DFT results

Task: estimate the HSE06 hybrid DFT result for a neutral lanthanum-on-ruthenium antisite in SrCa2LaRu (P4/mmm, #123) (30-atom cell, μi = μi(pure element)) (remark: doubtful: it includes the strain energy of another functional's geometry).
Answer: formation energy E_f 1.85 eV

Task: estimate the r2SCAN meta-GGA result for the (11-20) surface plane of In3Ga2As4Sb (R3m, #160) (film 8.5 angstroms in thickness).
Answer: E_vac − E_CBM 3.87 eV

Q: What does DFT-LDA give for a two-dimensional crystal of Hf3TiS8 (R-3m, #166) (1-layer slab)?
A: The computed minimum direct energy gap is 0.632 eV.

Task: estimate the r²SCAN+D3(BJ) result for K2PbSSe (P-1, #2).
Answer: computed largest energy gap near the Fermi level 1.446 eV and computed electronic gap between occupied and empty levels 1.446 eV

Q: What does r²SCAN-L give for Ta9Zn2Pd25 (C2, #5) (dopants on mutually distant sites)?
A: The mean density of states in a window of roughly ±0.4 eV centred on EF is 0.462 states/eV per atom.

Q: What does r2SCAN meta-GGA give for a neutral zinc-on-bismuth antisite (4-fold site) in Ca2MgZnBi4 (I-4m2, #119) (32-atom simulation cell) (remark: doubtful)?
A: The mean density of states in a window of roughly ±0.4 eV centred on EF is 0.248 states/eV per atom.

Task: estimate the MS-PBEl result for a neutral oxygen interstitial in LiOH (P4/nmm, #129) (48-atom cell, μi = μi(pure element)) (remark: doubtful: it includes the strain energy of another functional's geometry).
Answer: formation energy E_f 1.30 eV

Experimentally, Ba2CoWO6 (Fm-3m) has a volume of 13.30 Å³/atom (diffraction).
Q: What does r2SCAN meta-GGA give for Ba2CoWO6 (Fm-3m, #225)?
A: The volume per atom is 13.2 Å³ per atom.

Task: estimate the TM result for WNi3 (P63/mmc).
Answer: mean density of states in a window of roughly ±0.2 eV centred on EF 0.965 states/eV per atom

Q: What does r²SCAN+SOC give for a neutral Pt-on-Ta antisite in TaPtS2Se2 (P3m1) (24-atom cell)?
A: The mean density of states in a window of roughly ±0.4 eV centred on EF is 0.285 states/eV per atom.

Q: What does r2SCAN meta-GGA give for substitutional strontium on the lanthanum site in fergusonite LaNbO4 (1 out of 4)?
A: The ΔE_sub is 4.44 eV.

Task: estimate the r2SCAN meta-GGA result for Hf substituting for Ti in TiWCo4 (P-6m2) (1 in 6).
Answer: ΔE_sub -0.02 eV

Q: What does DFT (PBEsol) give for Au3AgIn3Sn (Pmm2, #25)?
A: The volume per atom is 20.5 Å³ per atom.

Task: estimate the DFT (PBEsol) result for Mg3Se2Te (Cc, #9) (remark: without LO-TO splitting).
Answer: highest Γ-point phonon frequency 291 cm⁻¹

Task: estimate the HSE06 hybrid DFT result for the (101) surface plane of La5Ag4Cu (P4/mmm, #123) (film 14.5 angstroms in thickness).
Answer: computed VBM–CBM gap 0.00 eV

Q: What does DFT (PBEsol) give for a neutral In vacancy (site 1 of 6) in In6AlAs4Sb3 (R3m) (42-atom cell) (remark: doubtful: it relaxed to a cell whose proportions differ from the given one's by over 8%)?
A: The net magnetic moment of the simulation cell (spin only) is 0.554 μB and the largest on-site spin moment is 0.096 μB.

Q: What does HSE06 hybrid DFT give for Pd2Ni2Zn3 (R-3m, #166)?
A: The mean density of states in a window of roughly ±0.2 eV centred on EF is 0.327 states/eV per atom.

Task: estimate the DFT (PBEsol) result for Hg substituting for Ga (3-fold site) in FeGa3 (P42/mnm) (1 in 24).
Answer: ΔE_sub 1.23 eV

Task: estimate the SevenNet-l3i5 (machine-learned potential) result for RhCo2Ni (P4mm, #99).
Answer: volume per atom 11.8 Å³ per atom

Task: estimate the MACE-MPA-0 (machine-learned potential) result for CaBi2O4 (Fdd2, #43).
Answer: enthalpy of formation -1.81 eV/atom

Q: What does r²SCAN+D3(BJ)-ATM+SOC give for Ba2SrS3 (P-3m1, #164)?
A: The computed largest energy gap near the Fermi level is 2.585 eV and the computed electronic gap between occupied and empty levels is 2.585 eV.

Q: What does HSE06 hybrid DFT give for a neutral potassium-on-rubidium antisite in RbKTl2Cl4 (P2/m, #10) (32-atom simulation cell)?
A: The computed largest energy gap near the Fermi level is 4.607 eV and the computed electronic gap between occupied and empty levels is 4.607 eV.

Q: What does HISS+SOC give for the (010) surface plane of Ga2AlAs3 (Cc, #9) (film 6.9 angstroms in thickness)?
A: The computed minimum direct energy gap is 2.232 eV.

Task: estimate the WC result for Y4Co2NiGa (Pmm2, #25).
Answer: mean density of states in a window of roughly ±0.4 eV centred on EF 0.918 states/eV per atom

Task: estimate the SevenNet-0 (machine-learned potential) result for InGa5PAs5 (P1).
Answer: enthalpy of formation -0.33 eV/atom

Q: What does DFT (PBEsol) give for substitutional bismuth on the tellurium site (site 2 of 3) in Ba2GaTe4 (P21/m, #11) (1 out of 16) (remark: doubtful: the k-mesh, or the interpolation on it, may be too coarse)?
A: The ΔE_sub is 2.00 eV.

Q: What does r2SCAN meta-GGA give for Pd substituting for Pt (next to 6 Mg and 3 Sc) in MgScPt (P31m) (1 in 18)?
A: The cell parameter a is 7.092 angstrom, the lattice constant c is 3.901 angstrom, the mean dopant-site bond length (CN = 9) is 2.744 angstrom and the per-atom volume change ΔV/V0 is 0.015 %.

Task: estimate the HSE06 hybrid DFT result for La2Al2SiGeO10 (C2, #5) (remark: doubtful: the cell and its end members may not have kept one structure).
Answer: mixing energy relative to LaAlGeO5 and LaAlSiO5 in the C2/c structure 2.854 meV/atom

Task: estimate the r2SCAN meta-GGA result for the (110) surface plane of CaPtPdIn (F-43m, #216) (film 4.7 angstroms in thickness) (remark: doubtful).
Answer: mean density of states in a window of roughly ±0.2 eV centred on EF 0.302 states/eV per atom

Task: estimate the DFT (PBEsol) result for the (010) surface plane of Sr2Ni2Sn2N (C2/m, #12) (film 4.2 angstroms in thickness).
Answer: surface energy per unit area 1.03 J m⁻²

Task: estimate the r2SCAN meta-GGA result for the (100) surface of Mg6AgAl (I4/mmm) (6.7 Å film).
Answer: average nearest-neighbor distance 2.864 angstrom, vertical distance between the film's topmost and bottommost nuclei 4.935 angstrom and shortest interatomic distance d_min 2.735 angstrom

Q: What does GFN1-xTB (tight binding) give for LiCu3Cl4 (I-42m, #121)?
A: The me* is 0.82 m_0.